DFT results

According to PBEsol+DMFT, monoclinic beryllium manganese selenide BeMn3Se4 (Cm) has a calculated band gap of 2.44 eV.

According to GW (G₀W₀@PBEsol), orthorhombic ordered Mg0.2Hg0.4Cd0.4S (Imm2) (on the lattice of MgHg2Zn2S5) has a calculated band gap of 1.39 eV.

According to TASK, tetragonal GaAg2BO4 (I-4) has a calculated band gap of 1.52 eV.

According to LDA, AuCuBr6 (R-3) has a calculated band gap of 0.00 eV.

Experimentally, MgO2 (Pa-3) has an optical gap of 4.41 eV (nanostructure, UV-Vis absorption). According to DD-RSH-CAM, MgO2 (Immm) has a calculated band gap of 6.83 eV.

According to TASK, tetragonal aluminium thiophosphate (I-4) (-2% biaxial strain in the (001) plane) has a calculated band gap of 3.36 eV.

According to GW (G₀W₀@r²SCAN), monoclinic ordered Ba2SeBr0.5Cl1.5 (Cm) (on the lattice of Sr4Se2BrCl3) has a calculated band gap of 4.57 eV.

At the HSE06 level, Ti3Ta6Mo2W (Immm) shows a calculated band gap of 0.00 eV.

According to LDA, KLiTe (P4/nmm) has a calculated band gap of 2.59 eV.

At the B1WC level, monoclinic Ge3S5Se (Cm) shows a calculated band gap of 1.04 eV.

According to MN12-L, orthorhombic Al2NP (Pmc21) has a calculated band gap of 1.36 eV.

At the r2SCAN level, SnGeSeTe (P21/m) shows a calculated band gap of 0.55 eV.

According to HSE03, cubic niobium selenide Nb3Se (Pm-3n) has a calculated band gap of 0.00 eV.

According to GW (G₀W₀@r²SCAN), tetragonal Al3P2Sb (I-4m2) (-1% uniaxial strain along [001]) has a calculated band gap of 1.76 eV.

According to HSE06, tetragonal ordered BaSe0.8Te0.2 (I4/m) has a calculated band gap of 2.66 eV.

At the PBEsol level, rhombohedral Hf2CAs (R3m) shows a calculated band gap of 0.00 eV.

According to r²SCAN+rVV10, VTe2 (P-6m2) (+2% biaxial strain in the (0001) plane) has a calculated band gap of 0.00 eV.

According to sX-LDA, trigonal CsGeAs (P3m1) has a calculated band gap of 0.41 eV.

At the PBEsol level, tetragonal CuK4RbO2Te (P4/mmm) (on the lattice of RbK4CuO2Se) shows a calculated band gap of 1.17 eV.

According to HSE06, tetragonal strontium cadmium bismuth fluoride SrCdBiF (P4/nmm) (-1% uniaxial strain along [110]) has a calculated band gap of 0.89 eV.

In the lab, unstrained GeS2 (phase not stated) shows a band gap of 3.4 eV. At the HISS level, trigonal germanium disulphide (P3121) (-0.75% biaxial strain in the (0001) plane) shows a calculated band gap of 3.56 eV.

At the DD-r²SCANH level, tetragonal cadmium scandium selenide CdSc2Se4 (P-42m) shows a calculated band gap of 3.28 eV.

At the DSH level, monoclinic ordered Rb0.5Cs0.25K0.25AgTe (C2/m) shows a calculated band gap of 1.82 eV.

According to HISS, cubic ZrFe5 intermetallic (F-43m) (at 5 GPa) has a calculated band gap of 0.00 eV.

At the HSE06 level, Cu2ZnBr4 (I-42m) shows a calculated band gap of 2.88 eV.

At the HSE06 level, SrSnF6 (Fm-3m) shows a calculated band gap of 8.09 eV.

According to HSE06, tetragonal Nb2IrPt5 intermetallic (I4/mmm) (-3% uniaxial strain along [100]) has a calculated band gap of 0.00 eV.

According to LDA, orthorhombic boron monoselenide (Fmm2) has a calculated band gap of 1.71 eV.

According to LAK, CsCa2InCl6 (R3) has a calculated band gap of 4.36 eV.

According to PBEsol, rhombohedral sodium manganese trichloride (R-3) (-1.5% biaxial strain in the (11-20) plane) has a calculated band gap of 2.00 eV.

At the sX-LDA level, monoclinic ordered Cd0.5Hg0.5Se0.5Te0.5 (Pm) shows a calculated band gap of 0.32 eV.

At the rev-vdW-DF2 level, Ti2Ge (P4/nmm) shows a calculated band gap of 0.00 eV.